Computed values

DFT-LDA gives Co2Pd in P-3m1 (+1.5% biaxial strain in the (0001) plane) a lattice constant a of 2.602 Å, a cell length c of 6.081 Å, a density ρ of 10.44 g/cm³, an average nearest-neighbor distance ⟨dNN⟩ of 2.443 Å, a shortest Pd nearest-neighbour distance of 2.602 Å and a first-shell Pd bond distance (max.) of 2.605 Å.

DFT (PBE) gives Cu2Al3 in P-3m1, no. 164 ((0001) biaxial strain, ε∥ = +1.6%, ε⊥ = 0) a calculated energy band gap of 0.00 eV.

DFT (PBE) predicts that PtPdSi2 in Pmn21, no. 31 (uniaxial [010] strain of -1%) has a lattice constant a of 3.577 Å, a b-axis length of 5.577 Å, a cell length c of 6.078 Å, a density ρ of 9.797 g/cm³, an average nearest-neighbor distance ⟨dNN⟩ of 2.441 Å and a shortest Si nearest-neighbour distance of 2.431 Å.

DFT (PBEsol) predicts that NbV3O8 in C222, no. 21 (remark: doubtful) has a maximum atom-resolved spin moment of 1.300 μ_B.

PET-OMat-S (machine-learned potential) gives Ni3SO6 in R3, no. 146 (remark: without LO-TO splitting) a highest phonon wavenumber at q = 0 (without LO–TO splitting) of 704 1/cm.

PBEsol+SOC predicts that Th2SbPTe2 in P-4m2, no. 115 has a density of states within about 0.2 eV of the Fermi energy of 0.369 states/eV per atom.

DFT (PBEsol) predicts that MnFeCo3Ni3 in R-3m (+0.75% biaxial strain in the (0001) plane) has a density of states within about 0.2 eV of the Fermi energy of 1.190 states/eV per atom, a DOS spin polarization near EF of -14.46 %, a maximum atom-resolved spin moment of 2.732 μ_B, an E_strain of 1.536 meV atom⁻¹ and an average in-plane stress (σxx + σyy)/2 (tensile > 0) of 3.483 GPa.

r2SCAN+rVV10 predicts that neodymium chromite in Pm-3m, no. 221 (remark: not the ground state) has a magnetization M of 1.20 μ_B/atom.

DFT (PBEsol) gives ordered Hf0.5Zr0.5NbSi2 in Pmmm, no. 47 (at a pressure of 6 GPa) a first-shell Si bond distance (max.) of 2.993 Å and a relative volume change of -3.824 %.

Stillinger-Weber (force field) gives ordered Hg0.5Zn0.5Se in R3m, no. 160 a V/N of 25.3 Å³ per atom.

As measured, InNbO4 (P2/c) has a volume of 11.96 Å³/atom (diffraction). MACE-MPA-0 (machine-learned potential) gives indium niobate in P-4m2, no. 115 a V/N of 11.7 Å³ per atom.

DFT (PBE) predicts that ordered W0.5Mo0.5SeTe in Pm, no. 6 ([100]–[010] shear strain: +5.4%) has a density of states within about 0.4 eV of the Fermi energy of 0.307 states/eV per atom.